Q: What does DFT (PBEsol) give for the (1 1 0) surface of orthorhombic HfVB₂ (Pmn2₁) (8.2 Å slab)?
A: The work function is 4.12 eV.

Task: estimate the r2SCAN meta-GGA result for the (1 0 0) surface of orthorhombic Y₂Ni₂Ge (Immm) (6.1 Å slab).
Answer: work function 3.43 eV

Task: estimate the DFT-LDA result for the (0 1 0) surface of monoclinic TaNbCN (Cm) (6.0 Å slab).
Answer: work function 4.06 eV

Q: What does DFT-LDA give for bismuth replacing tellurium (Bi_Te) in a sheet of MoSTe (substituted fraction x = 1/12) (remark: doubtful)?
A: The work function is 5.83 eV.

Q: What does DFT (PBEsol) give for the (1 1 1) surface of CaF2-type nickel disilicide (12.4 Å slab)?
A: The work function is 4.56 eV.
When NiSi2 (Fm-3m) is measured, the work function is 5.03 eV.

Task: estimate the DFT (PBEsol) result for the (112̄0) surface of rhombohedral iron platinum (R3̄m) (6.7 Å slab).
Answer: work function 4.75 eV

Task: estimate the SCAN result for the (0 1 0) surface of orthorhombic indium(II) selenide (Pnnm) (5.6 Å slab).
Answer: work function 4.94 eV
In the lab, InSe (R3m) shows a work function of 4.5 eV ((001) face, XPS secondary-electron cutoff).

Task: estimate the DFT (PBEsol) result for the (0 1 0) surface of monoclinic PtNiGeSi (P2₁/m) (7.1 Å slab).
Answer: work function 4.82 eV